DFT results

Formula  Case  Method  Atomic volume [A^3/atom]  measured
nitratine (sodium nitrate)  -1% uniaxial strain along [11-20]  PET-MAD-S 1.6 (machine-learned potential)  12.1  unstrained NaNO3 (R-3c): volume 12.69 Å³/atom (diffraction)